Calculated properties

Mg3AgZn in Pmmn by r²SCAN → number of 4d electrons per silver atom in filled states 9.9, silver 4d band centre (filled states only, Fermi level at zero) -5.49 eV, number of 3d electrons per zinc atom in filled states 10, zinc 3d band centre (filled states only, Fermi level at zero) -7.55 eV
YCo2In5 in Immm, orthorhombic by r²SCAN → number of 5p electrons per indium atom in filled states 2.2, indium 5p band centre (filled states only, Fermi level at zero) -3.57 eV
TiCuSi2 in I4/mmm by r²SCAN → C_abs/V of a small sphere in water (400–700 nm) 12 μm²/μm³, C_abs/V of a small sphere in water (700–1350 nm) 3.9 μm²/μm³
LaPt2Ge3 in I4/mmm, tetragonal by r²SCAN → C_abs/V of a small sphere in water (400–700 nm) 16 μm²/μm³, C_abs/V of a small sphere in water (700–1350 nm) 7.2 μm²/μm³
Ca3NiCu2Al6 in R-3m, rhombohedral by r²SCAN → volume 18.1 Å^3/atom
Pb(XeF2)3(PF6)2 in C2/m, monoclinic by r2SCAN+rVV10 → m_e* at 2° from a 0.92 m_e, electron effective mass along [010] 1.8 m_e, electron effective mass at 2° from the normal to the ab plane 7.2 m_e
K3UO4 in P2/c, monoclinic by r2SCAN+U → average Bader volume of K 19.9 Å³, average Bader volume of U 16.2 Å³, average Bader volume of O 16.9 Å³
MgCd2MnTe4 in Pmm2 by r2SCAN+rVV10 → DOS effective mass m_d* of the conduction band 0.23 m_e, conduction band effective density of states N_c at room temperature 2.7e+18 cm^-3, gap to the next-higher conduction band in the same spin channel 0.35 eV, effective mass (holes) 1.0 m_e, hole density-of-states effective mass 1.9 m_e, effective density of states in the valence band at room temperature 6.5e+19 cm^-3
Ba6Co11Ga2O26 in P-3m1, trigonal by r2SCAN+U → volume 11.7 Å^3/atom; vs expt.: volume = 11.58 Å³/atom (diffraction)
yttrium scandium gallium garnet (Y3Sc2Ga3O12) by r²SCAN → ΔE_hull 0.0 meV atom⁻¹, cohesion energy 6.41 eV/atom, ρ_calc 5.18 g cm⁻³; vs expt.: density = 5.2 g/cm³ (garnet, single crystal, undoped)
AuAsS4 in P-1, triclinic by HSE06 → calculated energy gap 1.93 eV
C6H4N4O2Zn in P2_12_12_1, orthorhombic by r2SCAN+rVV10 → nearest-neighbour bond length d(C–H) 1.08 Å, d_NN(N–N) 1.14 Å, nearest-neighbour bond length d(C–O) 1.26 Å, nearest-neighbour bond length d(C–N) 1.34 Å, d_NN(C–C) 1.38 Å, nearest-neighbour bond length d(Zn–N) 2.02 Å
RbTlSiTeSe2 in C2/m, monoclinic by r2SCAN+rVV10 → silicon electric field gradient (V_zz) -2.12 ×10²¹ V/m², asymmetry parameter of the electric field gradient at Si 0.99, tellurium electric field gradient (V_zz) -44.3 ×10²¹ V/m², asymmetry parameter of the electric field gradient at Te 0.68
Ho2Co3Si5 in C2/c, monoclinic by r²SCAN → g(E_F) 0.38 per eV per atom
RbSb2(PO4)(SO4)2 in P-1 by r²SCAN → B/G 1.73, v_l 3.62 km s⁻¹, v_t 2.07 km s⁻¹, average sound velocity 2.30 km s⁻¹, Debye temperature θ_D 279 K, theoretical minimum κ_L 0.72 W/m·K
C4H7NO5 in P2_12_12_1, orthorhombic by r2SCAN+rVV10 shifted to the HSE06 gap → a-axis refractive index at 589 nm 1.61, refractive index along the b axis at 589 nm 1.61, refractive index n in the crystallographic c direction at λ = 589 nm 1.65